Calculated properties

Task: estimate the DFT-PBE result for the (110) face of MoCoSi (F-43m, no. 216) (5.9-Å-thick slab).
Answer: D(E) averaged from about 0.2 eV below to about 0.2 eV above E_F 0.617 states/eV per atom

Task: estimate the PET-OMat-S (machine-learned potential) result for the (110) face of AlFe (Pm-3m, no. 221) (10.1-Å-thick slab).
Answer: surface energy 1.86 J m⁻²

Task: estimate the RPBE result for the (110) surface of rock-salt CsF (Fm-3m) (12.8 Å film).
Answer: CBM depth below vacuum 0.86 eV

Q: What does DFT-r2SCAN give for the (110) face of B2 TiRu (8.7-Å-thick slab)?
A: The D(E) averaged from about 0.2 eV below to about 0.2 eV above E_F is 0.651 states/eV per atom.

Task: estimate the DFT-PBEsol result for VCoSi (F-43m).
Answer: computed largest eigenvalue gap in the neighborhood of the Fermi level 0.543 eV and computed energy of the lowest unoccupied state relative to the highest occupied state 0.543 eV

Task: estimate the DFT-PBE result for Hf3Ge2 (P4/mbm).
Answer: D(E) averaged from about 0.2 eV below to about 0.2 eV above E_F 0.681 states/eV per atom

Task: estimate the DFT-PBEsol result for a thin film exposing the (100) face of TiGa3 (film thickness ~8 Å).
Answer: D(E) averaged from about 0.2 eV below to about 0.2 eV above E_F 0.725 states/eV per atom

Q: What does DFT-PBE give for Ti (P6/mmm)?
A: The volume per atom is 17.1 A^3/atom.
In experiments on Ti (P63/mmc), the volume is 17.64 Å³/atom (diffraction).

Q: What does DFT-r2SCAN give for BaSrZr2O6 (Cmcm, no. 63) (remark: doubtful)?
A: The orientationally averaged effective hole mass (harmonic average) is 2.076 m0.

Q: What does Tersoff (force field) give for Si3Ge (P-4m2, no. 115)?
A: The bulk modulus is 92 GPa.

Q: What does SevenNet-l3i5 (machine-learned potential) give for rutile hafnium oxide?
A: The ΔE_f is -3.53 eV/atom.
In experiments on HfO2 (monoclinic, P21/c), the formation enthalpy is -3.9547 eV/atom (298 K).

Task: estimate the DFT (LDA) result for the (11-20) face of Ge3C (P3m1, no. 156) (3.6-Å-thick slab).
Answer: mean distance to the closest neighbouring atom 1.992 Å, extent of the slab's atomic coordinates along the surface normal 2.927 Å and shortest interatomic distance 1.849 Å

Q: What does WC give for Ag2TaNbO6 (R3, no. 146)?
A: The volume per atom is 12.0 A^3/atom.

Q: What does SCAN give for S substituting for B (site 2 of 2) in ScNbB4 (Pmmm) (1 in 16) (remark: doubtful: it includes the strain energy of another functional's geometry)?
A: The ΔE_sub is 3.60 eV.

Q: What does HSE06@PBE give for a two-dimensional structure of boron nitride (P-6m2, no. 187) (3 monolayers)?
A: The CBM depth below vacuum is 0.83 eV.
As measured, BN (cubic, F-43m) has an electron affinity of -0.3 eV.

Task: estimate the PET-OMat-S (machine-learned potential) result for bromine substituting for sulfur in dihafnium sulfide (Cmcm, no. 63) (-0.75% biaxial strain in the (11-20) plane, 1/8 doping).
Answer: ΔE_sub 2.51 eV

Q: What does DFT (LDA) give for a sheet of HfTaSe4 (remark: doubtful)?
A: The D(E) averaged from about 0.4 eV below to about 0.4 eV above E_F is 0.404 states/eV per atom.

Task: estimate the DFT-HSE06 result for the (11-20) face of Na3I2Br (P-6m2, no. 187) (6.5-Å-thick slab).
Answer: CBM depth below vacuum 2.10 eV

Q: What does PBEsol+U+D3 give for the (0001) face of AgCu3O2 (R-3m, no. 166) (12.3-Å-thick slab)?
A: The surface energy is 0.94 J m⁻².

Task: estimate the DFT-r2SCAN result for the (001) surface of Co3Ni2 (C2/m) (3.9 Å film) (remark: doubtful: it includes the strain energy of another functional's geometry).
Answer: surface energy 2.75 J m⁻²

Q: What does PBE+D3(BJ) give for a two-dimensional structure of WMo2S6 (Cm, no. 8) (layer count 1)?
A: The energy of cleavage is 0.53 J m⁻².

Q: What does DFT-PBE give for a neutral boron interstitial in LaBN2 (P-1, no. 2) (24 atoms per supercell)?
A: The computed largest eigenvalue gap in the neighborhood of the Fermi level is 0.523 eV and the computed energy of the lowest unoccupied state relative to the highest occupied state is 0.112 eV.

Task: estimate the DFT-PBE result for L12 Mg3In (Pm-3m, no. 221).
Answer: D(E) averaged from about 0.4 eV below to about 0.4 eV above E_F 0.364 states/eV per atom

Task: estimate the DFT-r2SCAN result for antimony substituting for tin in SnGe6Si (P3m1, no. 156) (1/4 substitution).
Answer: cell parameter a 4.065 Å, cell parameter along the c axis 13.41 Å, average nearest-neighbor distance at the 4-coordinate dopant site 2.636 Å and ΔV_atom/V_atom 0.454 %

Q: What does DFT-PBE give for a neutral nickel vacancy defect in FeCoNi (I4mm, no. 107) (27 atoms per supercell)?
A: The D(E) averaged from about 0.4 eV below to about 0.4 eV above E_F is 1.109 states/eV per atom, the spin polarization ratio near the Fermi energy is -63.44 %, the net μ_spin per cell is 44.37 μ_B and the largest local spin magnetic moment μ_spin is 2.689 μ_B.

Q: What does DFT-PBEsol give for a neutral manganese vacancy defect in MnNiF4 (Cmmm, no. 65) (24 atoms per supercell)?
A: The net μ_spin per cell is 5.001 μ_B and the largest local spin magnetic moment μ_spin is 4.322 μ_B.

Task: estimate the revPBE result for cadmium substituting for lithium in CsLi2Cl3 (Cmcm, no. 63) (1/8 substitution).
Answer: net μ_spin per cell 1 μ_B and largest local spin magnetic moment μ_spin 0.538 μ_B

Q: What does r2SCAN+rVV10 give for CuNi3Zn4 (I4/mmm, no. 139) (biaxially strained by +1.6% in the (001) plane)?
A: The D(E) averaged from about 0.4 eV below to about 0.4 eV above E_F is 0.374 states/eV per atom.

Task: estimate the DFT (LDA) result for a (110) film of Fe (about 14 Å thick, with Ni for the outermost Fe).
Answer: net magnetization 1.74 μB per atom

Task: estimate the PBE+D3 result for the (11-20) face of Hg2STe (R3m, no. 160) (8.7-Å-thick slab).
Answer: CBM depth below vacuum 4.35 eV

Q: What does SevenNet-0 (machine-learned potential) give for HfFePb (P-62m, no. 189)?
A: The elastic modulus C44 is 15.94 GPa, the frequency of the highest optical mode at Γ in the computed cell is 273.5 cm^-1, the Poisson's ratio from the Hill-averaged bulk and shear moduli is 0.382, the polycrystalline longitudinal elastic wave velocity v_l is 3.327 km s⁻¹, the transverse sound velocity v_t of the polycrystalline aggregate is 1.456 km s⁻¹ and the Debye temperature Θ_D from the average sound velocity is 181.8 K.

Q: What does PET-OMat-S+D3(BJ) (machine-learned potential) give for YTaBr5Cl3 (P1, no. 1)?
A: The bulk modulus is 11 GPa.